Calculated properties

PBEsol predicts that a thin (101)-oriented layer of Ti₃MoCo₂ (thickness ≈ 9 Å, indexed as {310} in the underlying cubic cell, Ru substituted for the outermost Co) has a magnetic moment per atom of 0.03 μ_B/atom.
SCAN gives V_Si[0] in ZrPd₂Si₂ [I4/mmm, #139] (25-atom supercell, elemental reference states) (remark: doubtful: it includes the strain energy of another functional's geometry) a formation energy E_f of 2.35 eV.
PBEsol predicts that MnNiP [P4/nmm, #129] has a min. optical phonon freq. at Γ (imag. as negative) of 136.6 cm⁻¹.
HSE06 predicts that a neutral W vacancy (site 1 of 4) in Ta2W9Mo [I4/mmm] (24-atom cell) has an electronic density of states near the Fermi level (within about 0.4 eV) of 0.416 states/eV per atom.
LDA predicts that the CuTeSe(001) surface [P2₁3, #198] (6.3-Å-thick slab) has an electronic density of states near the Fermi level (within about 0.2 eV) of 0.835 states/eV per atom.
r2SCAN predicts that W_Ti (4-fold site) in Ti₃Si₂ [P4/mbm, #127] (sublattice concentration 1/18) has an a-axis lattice constant of 6.646 Å, a cell length c of 3.401 Å, a mean distance between the dopant and its 4 nearest neighbours of 2.626 Å and a volumetric strain based on volume per atom of -0.697 %.
AM05 predicts that Au_Ni (site 3 of 4) in CoPdNi [P3m1, #156] (25% Au doping) has an electronic density of states near the Fermi level (within about 0.4 eV) of 1.122 states/eV per atom, a spin polarization around the Fermi energy of -57.11 %, a total spin moment m_s of the cell of 9.949 μ_B and a highest spin magnetic moment among all atomic sites of 1.841 μ_B.
LDA gives Li₄SnO₄ [Cmcm, #63] a reciprocal of the direction-averaged inverse hole effective mass of 1.438 m₀.
vdW-DF gives TaFeRhZn [F-43m] an electronic density of states near the Fermi level (within about 0.2 eV) of 0.186 states/eV per atom and an average Fermi velocity of 2.966 10⁵ m/s.
r2SCAN predicts that a thin (100)-oriented layer of HfPd₂Cu (~8 Å thick ({110} of the parent tetragonal lattice)) has a vacuum work function of 4.29 eV.
PBEsol gives V_Ca[0] in Ca₂Pt₄SnSi₃ [P4̄m2, #115] (30-atom supercell, elemental reference states) a formation energy E_f of 3.61 eV.
HSE06 gives Pd_Sc[0] (8-fold site) in Sc₄PdGa₃ [P4/mmm, #123] (simulation box of 32 atoms) an electronic density of states near the Fermi level (within about 0.4 eV) of 0.424 states/eV per atom.
r²SCAN+rVV10 gives Sc_Mg[0] in Mg₂Sc₃Ni₃ [P6₃/mcm, #193] (simulation box of 32 atoms) an electronic density of states near the Fermi level (within about 0.4 eV) of 0.783 states/eV per atom.
r2SCAN gives Nb₃NiSe₆ [P6₃22, #182] (remark: not the ground state) an electronic density of states near the Fermi level (within about 0.4 eV) of 0.473 states/eV per atom, a spin polarization around the Fermi energy of 5.06 % and a highest spin magnetic moment among all atomic sites of 1.134 μ_B.
HSE06 gives SrGeOSe₂ [P2₁2₁2₁, #19] a calculated bandgap of 3.50 eV. Measurements on it find a band gap of 3.16 eV (UV-vis diffuse reflectance).
WC predicts that the La₅YIn₆(001) surface [Immm, #71] (8.2-Å-thick slab) has an electronic density of states near the Fermi level (within about 0.2 eV) of 1.209 states/eV per atom.
LDA predicts that Te_Sb (site 3 of 3) in In₆P₂AsSb₃ [Pm, #6] (sublattice concentration 1/6) has a calculated gap between the highest occupied and lowest unoccupied levels of 0.000 eV.
PET-MAD-S 1.6+D3(BJ) (machine-learned potential) predicts that Fᵢ[0] in Zr₂TiS₂Se₄ [P3m1, #156] (36-atom supercell, elemental reference states) has a formation energy E_f of -2.03 eV.
AM05 gives the Ti₃In₃Al₂(101̄0) surface [P6̄2m, #189] (6.4-Å-thick slab) a calculated bandgap of 0.00 eV.
r²SCAN+D4 gives V_Sr[0] (site 1 of 2) in RaSr₃S₄ [Cmmm, #65] (32-atom supercell, elemental reference states) a formation energy E_f of 8.34 eV.
MACE-MPA-0+D3(BJ) (machine-learned potential) gives PbGa₂O₄ [Fd3̄m, #227] a Voigt-Reuss-Hill Poisson ratio ν_VRH of 0.465, a speed of sound (longitudinal, polycrystalline) of 4.119 km/s, a polycrystalline transverse sound velocity of 1.055 km/s and a Debye temperature from elastic wave velocities of 152.8 K.
r²SCAN-L gives Se_N in Yb₂CN₂O₂ [P3̄m1, #164] (sublattice concentration 1/8) (remark: doubtful: it includes the strain energy of another functional's geometry) a substitution energy E_sub of 5.55 eV.
vdW-DF3-opt2 predicts that Pt₅Cu₆Zn [Immm, #71] has an electronic density of states near the Fermi level (within about 0.4 eV) of 0.630 states/eV per atom.
HSE06 gives the Al₃PAs₂(100) surface [C2, #5] (5.9-Å-thick slab) a calculated bandgap of 0.88 eV.